Calculated properties

According to GGA-PBEsol, cubic double perovskite barium yttrium niobate has a volume of 14.9 Å³ per atom. In experiments on Ba2YNbO6 (Fm-3m), the volume is 14.99 Å³/atom (diffraction). According to PET-MAD-S 1.6 (machine-learned potential), the rubidium sodium selenide Rb5NaSe3 (P-62m) (remark: without LO-TO splitting) has a top optical phonon of 235 cm⁻¹. According to rigid-ion Morse (force field), aluminium oxide (R-3) (-1.5% biaxial strain in the (0001) plane) has an energy relative to the unstrained cell of 7.896 meV/atom and a mean in-plane stress, positive in tension of -10.01 GPa. At the r²SCAN level, the lead zirconium tin oxide Pb2ZrSnO6 (Cm) shows a hole mass (harmonic mean over directions) of 0.684 m_e. According to LDA (VWN), MoCo2 intermetallic (Fd-3m) (on the lattice of NbCo2) has a net moment of 0.39 μB per atom. At the GGA-PBE level, SrCaNCl (R3m) (remark: without LO-TO splitting) shows a top optical phonon of 397 cm⁻¹. At the GGA-PBE level, A15 Ta3Ge shows a volume of 17.3 Å³ per atom. According to optB88-vdW, the indium gallium aluminum oxide In2GaAlO6 (P-6m2) (+2.4% uniaxial strain along [0001], other dimensions held) has a hole mass (harmonic mean over directions) of 1.984 m_e. According to GGA-PBEsol, Sn2GeGa5 (P3m1) has a density of states within about 0.2 eV of the Fermi level of 0.435 states/eV per atom. According to PET-OMat-S (machine-learned potential), RuIrGa2 intermetallic (P4/mmm) has a volume of 14.0 Å³ per atom. At the GGA-PBE level, the platinum nickel silicide PtNi3Si4 (R3) (-1.5% biaxial strain in the (0001) plane) shows a density of states within about 0.2 eV of the Fermi level of 0.391 states/eV per atom, an energy relative to the unstrained cell of 3.367 meV/atom and a mean in-plane stress, positive in tension of -2.924 GPa. According to r²SCAN, a sheet of ordered W0.5Mo0.5Se2 (+3% biaxial strain in its plane) has a mean electron mass of 0.36 electron masses.